DFT results

2H-AgCoO2 [P63/mmc]
functional: r²SCAN+U+rVV10
magnetization M: 0.00 μB/atom

Ba2S3 [I41md]
functional: r2SCAN
magnetization M: 0.00 μB/atom

Sr24Hf5VO36 [P-1]
functional: r²SCAN0
remark: the magnetic order is undecided
magnetization M: 0.02 μB/atom

Ga3AlN4 [Pm]
functional: r²SCAN+rVV10
magnetization M: 0.00 μB/atom

WCr11Si24 [F222]
functional: r²SCANh
magnetization M: 0.00 μB/atom

Sc2Ir6B [Fm-3m]
functional: r2SCAN
magnetization M: 0.00 μB/atom

ZrTiPd [P4/nmm]
functional: r2SCAN
magnetization M: 0.00 μB/atom

Cd3TeSe2 [Cc]
functional: r²SCAN+rVV10
magnetization M: 0.00 μB/atom

YScAl [Cmcm]
functional: r2SCAN
magnetization M: 0.00 μB/atom

NaSiP [P63mc]
functional: r²SCAN+rVV10
magnetization M: 0.00 μB/atom

Sr7CdTi12O32 [Cm]
functional: HSE06
magnetization M: 0.00 μB/atom

SmZn2Ga2 [I4/mmm]
functional: r2SCAN
remark: 4f moments left out
magnetization M: 0.00 μB/atom

MgHg2Te3 [Cc]
functional: HSE06+D3
magnetization M: 0.00 μB/atom

ordered Mg0.75Zn0.25Te [I-42m]
functional: r²SCAN+rVV10
magnetization M: 0.00 μB/atom

Ca2InN [Cmcm]
functional: LDA
magnetization M: 0.00 μB/atom

Ba3TiS5 [I4/mcm]
functional: r2SCAN
magnetization M: 0.00 μB/atom

RbSbB2O6 [Pmn21]
functional: HSE06+D3
magnetization M: 0.00 μB/atom

KP [P212121]
functional: r2SCAN
magnetization M: 0.00 μB/atom

Hg3Cd8MoTe12 [P1]
functional: r²SCAN+rVV10
remark: the magnetic order is undecided
magnetization M: 0.00 μB/atom

MnFeB2 [P21/m]
functional: r2SCAN
magnetization M: 1.04 μB/atom
lab value: MnFeB2 (alloy, Pnma): saturation moment per atom 0.6816 μB (magnetometry)

BiInTe [Pbam]
functional: r²SCAN+rVV10
magnetization M: 0.00 μB/atom

cubic LuCu5
functional: r2SCAN
magnetization M: 0.00 μB/atom

ZrCu3Si2 [C2/m]
functional: r2SCAN
magnetization M: 0.00 μB/atom

Lu7Nb8MoC16 [P-1]
functional: r2SCAN
magnetization M: 0.00 μB/atom